Computed values

Ca2Cu6P5 (space group I4/mmm, no. 139), (001)-plane biaxial strain: -2.4%, cell clamped out of plane by PBEsol -> calculated bandgap energy 0.00 eV; vs lab value: unstrained Ca2Cu6P5 (I4/mmm): band gap = 0 eV (a metal, no gap)
InGaMgSe4 (space group R3m, no. 160) by SCAN+rVV10 (remark: doubtful: the gap is so narrow that the bands may be inverted) -> conduction-band effective mass 0.12 mₑ